DFT results

We ran r2SCAN+rVV10 on Cu2Si (copper silicide) (Cmcm) and found that its average volume per atom is 11.8 Å3/atom.

When V2IrC (vanadium iridium carbide) (R3m) is calculated with GGA-PBEsol, the average volume per atom is 11.2 Å3/atom.

We ran GGA-PBEsol on MgPbSn4SeS5 (Pm) and found that its average volume per atom is 23.7 Å3/atom.

When TlPSSe2 (Immm) is calculated with B3PW91, the average volume per atom is 29.6 Å3/atom.

When Pb4CdSnTe6 (lead cadmium tin telluride) (P-3m1) is calculated with PET-MAD-S 1.6 (machine-learned potential), the average volume per atom is 33.5 Å3/atom.

When Ba3AlO (barium aluminum oxide) (Pm-3m) is calculated with PBEsol+D3(BJ), the average volume per atom is 29.9 Å3/atom.

When HfTa3Nb2C6 (hafnium tantalum niobium carbide) (P3m1) is calculated with GGA-PBEsol, the average volume per atom is 11.2 Å3/atom.

When BaPbC4N4S4 (C2) is calculated with SevenNet-l3i5 (machine-learned potential), the average volume per atom is 21.7 Å3/atom.

We ran DFT-LDA on antiperovskite Sr3SnO (Pm-3m) and found that its average volume per atom is 25.6 Å3/atom.

We ran r2SCAN+D3(BJ) on BaIr intermetallic (R-3m) (4 GPa) and found that its average volume per atom is 26.5 Å3/atom.

Experiment gives PbO2 (P42/mnm) a volume of 13.88 Å³/atom (diffraction). When β-PbO2 (P42/mnm) is calculated with B3LYP, the average volume per atom is 14.5 Å3/atom.

We ran GGA-PBEsol on La2NiPtSi2 (lanthanum nickel platinum silicide) (Pc) and found that its average volume per atom is 20.7 Å3/atom.